crystal; space group; case; functional; remark; result; measured
Li6AsBi; #187; -; HSE; -; mean atomic volume 18.2 Å^3/atom; -
ordered Sc0.5In0.25Al0.25N; #12; uniaxial strain ∥ [100]: -0.8%; HSE; -; computed minimum direct band gap 3.000 eV; -
Ag2In3Sn; Fmm2; -; GGA-PBEsol; doubtful: the k-mesh, or the interpolation on it, may be too coarse; highest phonon frequency at q = 0 for the cell used in the calculation 178.1 cm-1; -
germanium tetrafluoride (GeF4); #217; 4 GPa; PBEsol+D3; without LO-TO splitting; top zone-centre optical mode 771 cm-1; -
BaMg2P2; #139; -; r²SCAN; -; "C33 80.82 GPa; C44 13.21 GPa; ν (Hill average) 0.275; polycrystalline P-wave velocity 4.933 km s⁻¹; transverse wave speed cT in a polycrystalline solid 2.749 km s⁻¹; Debye temperature from elastic constants 315.7 K"; -
Ta2V3Cr; R-3m; on the lattice of Zr2V3Cr; HSE; -; D(E) averaged from about 0.2 eV below to about 0.2 eV above EF 0.440 states/eV per atom; -
InSnSb; #186; uniaxial strain ∥ [0001]: +1.2%; GGA-PBEsol; -; softest optical mode frequency at q = 0 (negative if unstable) 48.62 cm-1; -
WZnAl2; #119; -; GGA-PBEsol; -; K0 159 GPa; -
TiPt2O6; #162; -; r²SCAN; without LO-TO splitting; top zone-centre optical mode 726 cm-1; -
KRhSe2; #160; -; mBEEF; -; mean atomic volume 23.1 Å^3/atom; -
stannite-type CZTS; -; -; r²SCANh+SOC; -; computed minimum direct band gap 0.977 eV; -
IrNiCuAl3; #99; -; GGA-PBEsol; -; "C33 239.3 GPa; C44 124.7 GPa; ν (Hill average) 0.281; polycrystalline P-wave velocity 5.901 km s⁻¹; transverse wave speed cT in a polycrystalline solid 3.257 km s⁻¹; Debye temperature from elastic constants 463.7 K"; -
Na2BaSiTe4; #121; -; BLYP; -; effective mass of electrons 0.41 m_0; -
ordered Ba0.75Ca0.25Te; #65; +2% (001) biaxial strain, out-of-plane dimension fixed; mBEEF; -; computed minimum direct band gap 2.329 eV; -
Rb2PbZnF6; #225; -; PET-MAD-S 1.6+D3(BJ) (machine-learned potential); -; K0 61 GPa; -
BaPbMgO2Br2; Cm; -; GGA-PBEsol; -; "directionally averaged hole effective mass (harmonic mean) 1.819 m_0; shear modulus (VRH average) 18.21 GPa; Young's modulus (Voigt–Reuss–Hill average) 46.64 GPa; ν (Hill average) 0.281; polycrystalline P-wave velocity 3.192 km s⁻¹"; -
AsNbO4; I41/a; -; DFT-LDA; doubtful: it includes the strain energy of another functional's geometry; formation energy from the elements -2.21 eV per atom; -
aluminum arsenate (AlAsO4); #82; -; SevenNet-0 (machine-learned potential); -; mean atomic volume 17.0 Å^3/atom; AlAsO4 (P3121): volume 13.63 Å³/atom (293 K, diffraction)
BaAuSn3; #107; -; GGA-PBEsol; -; "phonon resistivity ρph perpendicular to c at T = 300 K 14.53 micro-ohm cm; c-axis ρe-ph at 300 K 76.76 micro-ohm cm; dimensionless electron–phonon coupling λel-ph 0.314; conduction-electron mean free path at 300 K 12.47 nm"; -
HOF; #19; 4 GPa; rVV10; -; computed minimum direct band gap 3.058 eV; -
D022 VNi3; -; +2.25% shear deformation between [100] and [001]; MEAM (force field); -; "E_strain 1.987 meV per atom; shear stress τ 2.360 GPa"; -
VPbO2; R-3m; +1% uniaxial strain along [11-20]; HSE; -; largest local magnetic moment (spin contribution) 1.667 Bohr magnetons; -
LaScO3; P-6m2; on the lattice of LaYO3; WC; -; computed Eg 1.50 eV; unstrained LaScO3 (Pnma): band gap 6.0 eV (onset of optical conductivity)
MgCuZn2O4; #25; -; rVV10+SOC; -; "largest local magnetic moment (spin contribution) 0.587 Bohr magnetons; magnitude of the largest atomic orbital magnetic moment 0.093 Bohr magnetons"; -
AuCuIn4; #123; -; r²SCAN; -; mean atomic volume 22.3 Å^3/atom; -
Mo4STe7; P3m1; -; rVV10; -; mean atomic volume 25.4 Å^3/atom; -
Ti3Pt2PdIn2Al; Amm2; -; SevenNet-l3i5 (machine-learned potential); -; "shear modulus (VRH average) 22.89 GPa; Young's modulus (Voigt–Reuss–Hill average) 64.35 GPa; ν (Hill average) 0.406; polycrystalline P-wave velocity 3.881 km s⁻¹; transverse wave speed cT in a polycrystalline solid 1.546 km s⁻¹; Debye temperature from elastic constants 201.7 K"; -
TiRu2Al3; #6; -; GGA-PBEsol; -; K0 150 GPa; -
TlSe-type In0.5Ga0.5Te; #140; -; DFT-LDA; without LO-TO splitting; top zone-centre optical mode 224 cm-1; -
Sc2SbTe; P-6m2; -; AM05+SOC; -; "D(E) averaged from about 0.2 eV below to about 0.2 eV above EF 0.516 states/eV per atom; average vF 4.099 10⁵ m/s"; -
Hf3Pt2SSe9; #156; under uniaxial strain of +1% in the [1-100] direction, other dimensions fixed; rVV10; -; "E_strain 0.933 meV per atom; uniaxial stress (+ tensile, − compressive) 1.222 GPa"; -
Mg2SnGeO6; R3; -; GGA-PBEsol; -; formation energy from the elements -2.22 eV per atom; -